Task: estimate the r²SCAN result for LiMnSe₂ in No. 160.
Answer: volume 24 A^3/atom

Q: What does r2SCAN+rVV10 give for RbSb2O3Br in R3m?
A: The volume is 24 A^3/atom.

Q: What does r²SCAN give for MnFe₂O₄ in No. 8?
A: The volume is 11 A^3/atom.
Experimentally, MnFe2O4 (Fd-3m) has a volume of 10.96 Å³/atom (diffraction).

Task: estimate the r²SCAN result for Mn₄GeS₈ in No. 22.
Answer: volume 20 A^3/atom

Q: What does r²SCAN give for LaMn₃Ni₂ in No. 191?
A: The volume is 17 A^3/atom.

Task: estimate the GGA-PBE result for CsK₂ in No. 194.
Answer: volume 88 A^3/atom
Experimentally, it has a volume of 87.50 Å³/atom (diffraction).

Task: estimate the GGA-PBE result for NdCr₂B₆ in No. 71.
Answer: volume 9 A^3/atom

Task: estimate the GGA-PBE result for Na3POS3 in Cmc21.
Answer: volume 21 A^3/atom
Experimentally, Na3POS3 (Cmc21) has a volume of 20.36 Å³/atom (diffraction).

Task: estimate the GGA-PBE result for KGaO₂ in No. 33.
Answer: volume 16 A^3/atom
Measurements on KGaO2 (Pbca) find a volume of 15.07 Å³/atom (diffraction).

Q: What does GGA-PBEsol give for dry ice (CO₂)?
A: The volume is 16 A^3/atom.
Experimentally, it has a volume of 14.82 Å³/atom (150 K, diffraction).

Q: What does r²SCAN give for GdYB₈ in No. 65?
A: The volume is 10 A^3/atom.

Q: What does r2SCAN+rVV10 give for TlAu₂SeBr in No. 11?
A: The volume is 28 A^3/atom.

Q: What does r²SCAN give for AgBiCl6 in R-3?
A: The volume is 27 A^3/atom.

Q: What does r2SCAN+U give for Li₁₁Mn₅SbO₁₈ in No. 43?
A: The volume is 9 A^3/atom.

Q: What does GGA-PBE give for Sr2CuFe2N3 in C2/c?
A: The volume is 15 A^3/atom.

Q: What does HSEsol give for Li2CdGeSe4 in I-42m?
A: The volume is 24 A^3/atom.

Task: estimate the r2SCAN+U result for MgNiGeO4 in Imma.
Answer: volume 10 A^3/atom

Task: estimate the r²SCAN result for KCaRhH₆ in No. 216.
Answer: volume 12 A^3/atom

Task: estimate the r2SCAN+U result for RbBeTiF₇ in No. 143.
Answer: volume 15 A^3/atom

Q: What does r2SCAN+rVV10 give for Rb₂HgO₂ in No. 132?
A: The volume is 29 A^3/atom.
Experimentally, Rb2HgO2 (I4/mmm) has a volume of 24.39 Å³/atom (diffraction).

Q: What does r²SCAN give for Li₂MnOS in No. 123?
A: The volume is 12 A^3/atom.

Q: What does r²SCAN give for CrAlSi₂ in No. 136?
A: The volume is 15 A^3/atom.

Task: estimate the r²SCAN result for orthorhombic perovskite LaInO₃.
Answer: volume 14 A^3/atom
In experiments on it, the volume is 13.97 Å³/atom (295 K, diffraction).

Task: estimate the r²SCAN result for WCrRe₂B₂ in No. 42.
Answer: volume 11 A^3/atom